Computed values

* Cu1 Fe1 Ga2 Hf2 Ir2 (P4̄m2): r²SCAN maximum sphere-projected spin moment 2.30 Bohr magnetons
* Bi1 S4 U1 (P2/m): r2SCAN+rVV10 maximum sphere-projected spin moment 1.20 Bohr magnetons
* Rh5 V3 (Cmmm): r²SCAN maximum sphere-projected spin moment 0.84 Bohr magnetons
* C5 Ca4 Co1 Ni2 (C2/m): r²SCAN maximum sphere-projected spin moment 1.46 Bohr magnetons
* ThMn2Ge2 (I4/mmm): r²SCAN maximum sphere-projected spin moment 3.60 Bohr magnetons [experiment: ThMn2Ge2 (phase not stated): ordered moment 1.8 μB (for Mn, 80 K, approximate, common to the compound series, neutron diffraction)]
* MnZn13 (C2/m): r²SCAN maximum sphere-projected spin moment 4.06 Bohr magnetons
* Ni2 Rh3 V3 (Pmmm): r²SCAN maximum sphere-projected spin moment 0.60 Bohr magnetons
* B5 Fe3 La2 (C2): r²SCAN maximum sphere-projected spin moment 1.79 Bohr magnetons
* AgPd2AuF8 (P-1): r2SCAN+rVV10 maximum sphere-projected spin moment 0.51 Bohr magnetons
* Ba2 Co1 La2 O12 Te2 (R3̄): r2SCAN+U maximum sphere-projected spin moment 2.62 Bohr magnetons [experiment: ordered moment 0.63 μB (for Co, 1.6 K, powder neutron diffraction)]
* Ti12PdAl3 (P4/mmm): r²SCAN maximum sphere-projected spin moment 0.45 Bohr magnetons, average spin splitting in the highest 1 eV of occupied states 0.040 eV, mean spin-splitting energy over the first 1 eV of the unoccupied bands 0.053 eV, min E(other magnetic orders) − min E(altermagnetic orders) -6.0 meV per magnetic atom
* Cr1 O6 Ta1 Ti1 (P3̄1c): r2SCAN+U maximum sphere-projected spin moment 2.49 Bohr magnetons, average spin splitting in the highest 1 eV of occupied states 0.007 eV, mean spin-splitting energy over the first 1 eV of the unoccupied bands 0.015 eV, min E(other magnetic orders) − min E(altermagnetic orders) 1.6 meV per magnetic atom
* Al2 Cr1 Cu1 S8 Ti2 (Cm): r²SCAN maximum sphere-projected spin moment 2.63 Bohr magnetons
* Ni1 V1 Zn1 (Pmmn): r²SCAN maximum sphere-projected spin moment 0.49 Bohr magnetons
* Co1 Ir3 Ti4 (I4/mmm): r²SCAN maximum sphere-projected spin moment 1.74 Bohr magnetons
* BaLa2MnN4 (Cmcm): r²SCAN maximum sphere-projected spin moment 2.21 Bohr magnetons
* hexagonal lithium manganese borate: r2SCAN+U maximum sphere-projected spin moment 4.14 Bohr magnetons
* Ca1 Co1 Zn3 (Cmcm): r²SCAN maximum sphere-projected spin moment 1.60 Bohr magnetons, min E(other magnetic orders) − min E(altermagnetic orders) -208 meV per magnetic atom
* TiCoPd (C2/m): r²SCAN maximum sphere-projected spin moment 1.65 Bohr magnetons
* Mg1 Ni2 Sc8 (C2/m): r²SCAN maximum sphere-projected spin moment 0.43 Bohr magnetons
* F8 Hf1 K1 Na2 (P2/m): r²SCAN maximum sphere-projected spin moment 0.47 Bohr magnetons
* As4 Ca1 Co6 (P6̄m2): r²SCAN maximum sphere-projected spin moment 1.08 Bohr magnetons
* As1 Cu1 Ni2 O6 (P1): r2SCAN+U maximum sphere-projected spin moment 1.64 Bohr magnetons
* Co2 Sc3 Sn4 (C2/m): r²SCAN maximum sphere-projected spin moment 1.37 Bohr magnetons
* ScFe2GeC (Cmcm): r²SCAN maximum sphere-projected spin moment 1.79 Bohr magnetons, min E(other magnetic orders) − min E(altermagnetic orders) -155 meV per magnetic atom
* Zr2Co2Sn (Cmmm): r²SCAN maximum sphere-projected spin moment 1.22 Bohr magnetons
* Ir1 Li3 O4 (C2/m): r²SCAN maximum sphere-projected spin moment 0.78 Bohr magnetons
* CuNi2Se4 (Cmmm): r²SCAN maximum sphere-projected spin moment 0.35 Bohr magnetons, min E(other magnetic orders) − min E(altermagnetic orders) -8.5 meV per magnetic atom
* VCrPd (P4/nmm): r²SCAN maximum sphere-projected spin moment 2.31 Bohr magnetons
* Hf1 In4 Sc5 (P4/mmm): r²SCAN maximum sphere-projected spin moment 0.39 Bohr magnetons
* Mn2 Si5 Ta4 (Ibam): r²SCAN maximum sphere-projected spin moment 2.64 Bohr magnetons, min E(other magnetic orders) − min E(altermagnetic orders) -375 meV per magnetic atom
* Ag2 Fe1 Y5 (Pbam): r²SCAN maximum sphere-projected spin moment 2.27 Bohr magnetons, average spin splitting in the highest 1 eV of occupied states 0.027 eV, mean spin-splitting energy over the first 1 eV of the unoccupied bands 0.028 eV, min E(other magnetic orders) − min E(altermagnetic orders) 0.1 meV per magnetic atom